Compound	Symmetry	Method	Bulk modulus B [GPa]	expt.
β-ZnMoO4	-	r2SCAN+U	150	-
wurtzite BP	P63mc	r2SCAN+rVV10	172	BP (diamond-like, F-43m): bulk modulus 174 GPa
Ni5B2	C2/c, #15	r²SCAN	249	-
Sr3CaPd	Cm, #8	r²SCAN	17	-
InSiS3	P1	r2SCAN+rVV10	28	-
inverse spinel Zn2SnO4	P4122, #91	r2SCAN+rVV10	169	Zn2SnO4 (inverse cubic spinel, Fd-3m): bulk modulus 150 GPa (300 K, high-pressure synchrotron powder XRD)
Y4MgS7	Cm	r2SCAN+rVV10	79	-
HoWC2	Pnma	r²SCAN	222	-